At the r2SCAN level, C2Mo3P [P-6m2] shows a volume of 11.6 Å³ per atom. At the r²SCANh level, GaTi4SbO12 [P2/m] shows a volume of 10.5 Å³ per atom. According to r²SCAN+U+rVV10, FeO6RhS [C2] has a volume of 12.3 Å³ per atom. At the r²SCAN+U level, K3O6V2 [I4/mmm] shows a volume of 14.1 Å³ per atom. At the r2SCAN level, Ba2CuSe3 [Immm] shows a volume of 30.3 Å³ per atom. According to HSE06+D3, GeMn2Se5 [P-1] has a volume of 22.0 Å³ per atom. At the r²SCAN+U level, Lu2MnO4 [Cccm] shows a volume of 13.8 Å³ per atom. At the r2SCAN level, AlInSn [P3] shows a volume of 26.7 Å³ per atom. According to r2SCAN, Li3PO4 [Pnma] has a volume of 9.8 Å³ per atom. As measured, it has a volume of 9.89 Å³/atom (diffraction). At the r²SCAN+rVV10 level, FeS6Sc2Ta [P-31m] shows a volume of 19.3 Å³ per atom. At the r2SCAN level, BeB2O4 [P21/m] shows a volume of 7.1 Å³ per atom. At the r²SCAN+rVV10 level, Nb2Te5 [P2/m] shows a volume of 28.4 Å³ per atom.